| Crystal | Space group | System | Theory | Remark | Result | experiment |
|---|---|---|---|---|---|---|
| InGaSSe | - | sheet, -1.5% biaxial strain in its plane | HSE06@PBE | doubtful | electron affinity 3.81 eV | - |
| ordered Hf0.5Zr0.5O2 | Pmmn | applied [100]–[001] shear of +4.5% | GGA-PBEsol | doubtful: the differences between the cells may be largely numerical noise or rounding | mean electron mass 0.90 electron masses | - |
| LaNd | R-3m | +1.5% biaxial strain parallel to (0001), zero out-of-plane strain | GGA-PBE | - | mean distance to the nearest neighbour 3.715 Å; shortest distance from La to its first shell of neighbours 3.715 Å; longest distance from La to its first shell of neighbours 3.737 Å | - |
| InAlSn2O6 | R3 | +1% biaxial strain in the (0001) plane, other dimensions held | GGA-PBEsol | - | hole mass (harmonic mean over directions) 2.230 m_e; energy relative to the unstrained cell 2.591 meV/atom; mean in-plane stress, positive in tension 3.750 GPa | - |
| orthorhombic SiSe2 | Ibam | +0.75% biaxial strain in the (001) plane | PBEsol+D3 | doubtful: it relaxed to a cell whose proportions differ from the given one's by over 8% | hole mass (harmonic mean over directions) 1.045 m_e; energy relative to the unstrained cell 0.361 meV/atom; mean in-plane stress, positive in tension 0.295 GPa | - |
| SnSi5 | P3m1 | - | PBE0 | doubtful: the step to a band edge, which was taken from another method's bands, may not hold here | theoretical band gap 1.51 eV | - |
| ordered GaSe0.5S0.5 | P-6m2 | - | PBE+D3 | - | energy of formation -0.68 eV per atom | - |
| Ag2Se | Pn-3m | at 1 GPa | PBE0@PBE | - | theoretical smallest direct gap 3.391 eV | Ag2Se (β, orthorhombic, P212121) at ambient pressure: band gap 0.15 eV (bulk) |
| CuLuNBr | P3m1 | - | GGA-PBE | - | mean electron mass 0.35 electron masses | - |
| B6P | R-3m | at 1.5 GPa | PET-OMat-S (machine-learned potential) | - | volume 8.7 Å³ per atom | - |
| Zn2SSe | P-4m2 | +2.4% uniaxial strain along [001], other dimensions held | GGA-PBE | - | energy relative to the unstrained cell 3.040 meV/atom; uniaxial stress, positive in tension 2.022 GPa | - |
| B2 MnNi | - | - | MEAM (force field) | - | volume 11.7 Å³ per atom | volume 13.23 Å³/atom (diffraction) |